Simulation summary

Calculations on Na4Cr3CoO8 in P2/m with PBE+U yield a net magnetic moment of 0.19 μB per atom.
Calculations on Cs2CuF4 in I4/mmm (at the lattice parameters of Cs2AgF4) with optB88-vdW yield a net magnetic moment of 0.00 μB per atom.
With HSE03, we obtain for MnSe2 (manganese diselenide) in Pa-3 (remark: doubtful: the k-mesh, or the interpolation on it, may be too coarse) a net magnetic moment of 0.34 μB per atom. Experiment gives MnSe2 (P-3m1) a saturation moment per atom of 1.3 μB (monolayer, film, approximate, MBE-grown on GaSe-seeded GaAs).
Calculations on VPd15Ga2Al2 in P4/mmm with GGA-PBE yield a net magnetic moment of 0.00 μB per atom.
Calculations on PbVO3 in P4mm (collinear AFM, moments changing sign from one (001) plane to the next) with optB86b-vdW yield a net magnetic moment of 0.00 μB per atom.
With GGA-PBE, we obtain for K3Re2OBr10 in I4/mmm (-3% strain applied along the [001] axis) a net magnetic moment of 0.18 μB per atom.
Calculations on Hf3Co3GeSi2 in P-6 (strained +2.25% in shear between [11-20] and [0001]) with GGA-PBEsol yield a net magnetic moment of 0.00 μB per atom.
With AM05, we obtain for Fe2Pt3Ni3 in P4mm (-2% strain applied along the [001] axis) a net magnetic moment of 1.13 μB per atom.
With LDA, we obtain for La2MnAlO6 in C2/m a net magnetic moment of 0.40 μB per atom.
Calculations on Co5Pd2 in C2/m (biaxial ε_∥ = +3%, (100) plane) with LDA yield a net magnetic moment of 1.30 μB per atom.
With AM05, we obtain for KTi2TaO6 in P4mm (at 15 GPa) (remark: not the ground state) a net magnetic moment of 0.14 μB per atom.
With TPSS, we obtain for LiLa2RuO6 in P21/c (-1.5% biaxial strain in the (010) plane) a net magnetic moment of 0.30 μB per atom.
With PBE+U, we obtain for VNbO4 in Pmma (spins ferromagnetic) a net magnetic moment of 0.33 μB per atom.
Calculations on FeNi3 in Pmmm with LDA yield a net magnetic moment of 1.06 μB per atom. When FeNi3 (Pm-3m) is measured, the saturation moment per atom is 1.183 μB (magnetic induction).
Calculations on FeNiB2 in Amm2 with LDA yield a net magnetic moment of 0.11 μB per atom.
With GGA-PBE, we obtain for ordered CoS0.5Se0.5 in P4mm (remark: doubtful) a net magnetic moment of 0.02 μB per atom.